TiSiC2 (P3m1), -0.75% biaxial strain in the (0001) plane | GGA-PBEsol | perpendicular strain ε_⊥ along the (0001) normal: 1.027 %
zinc-blende ZnS (F-43m), -0.5% uniaxial strain along [110] | Stillinger-Weber (force field) | average volume per atom: 19.7 Å3/atom [observed: unstrained ZnS (F-43m): volume 19.84 Å³/atom (diffraction)]
tetragonal CdCoF4 (I4_1/a) | r²SCAN | total magnetic moment per atom: 0.00 Bohr magnetons per atom
tetragonal WO3 (P4/nmm), [001], [110] shear strain component = +3% | GGA-PBE (remark: doubtful) | shortest W–neighbor distance in the first coordination shell: 1.769 Å
GaAl2F9 (P4/mmm) | AM05 | average electron effective mass: 0.67 mₑ
HfSn2Se6, two-dimensional crystal, biaxially strained in plane by +1.5% | PW91 | E_vac − E_CBM: 5.62 eV
GeSSe, sheet, +2% biaxial strain in its plane | PW91 (remark: doubtful) | E_vac − E_CBM: 6.09 eV
HfTaV4 (R-3m), -3% biaxial strain in the (11-20) plane | GGA-PBE (remark: doubtful) | average DOS within approximately ±0.4 eV of the Fermi level: 1.399 states/eV per atom